Simulation summary

crystal  space group  experiment  functional  result
Ni2Pd3  P4/nmm  -  r²SCAN  average Ni 2p3/2 screening shift -0.91 eV
KErO2  No. 166  volume = 15.78 Å³/atom (diffraction)  r²SCAN, at 300 K with vibrations  V(300 K) from r2SCAN with phonon contributions 15.76 Å³/atom
vysotskite (PdS)  No. 84  band gap = 1.6 eV (approximate, n-type)  HSE  theoretical band gap 0.86 eV
PON  No. 46  PON (alloy, I-42d): formation enthalpy = -371.7 kJ/mol (298 K, high-temperature solution calorimetry in sodium molybdate melt)  r²SCAN  enthalpy of formation -1.25 eV per atom
Sc3BN  P-3m1  -  r²SCAN  average volume per atom 15.0 Å³/atom
Sr3Bi2O6  No. 161  -  r²SCANh  magnetization M 0.00 Bohr magnetons per atom
ScOs2  P63/mmc  -  r²SCAN  ρ(300 K) 61.9 μΩ·cm
Cu4BeZn3  No. 123  -  r²SCAN  average volume per atom 11.7 Å³/atom
ordered NiHg0.5Cd0.5(111)  No. 43  -  r²SCAN  surface formation energy 0.89 J m⁻²
LiHf3N4  No. 221  -  r²SCAN  enthalpy of formation -1.81 eV per atom
GaSiSbTe  No. 187  -  vdW-DF3-opt2  enthalpy of formation -0.07 eV per atom
Mg4B6O12Te  I-43m  -  r²SCAN  average volume per atom 10.3 Å³/atom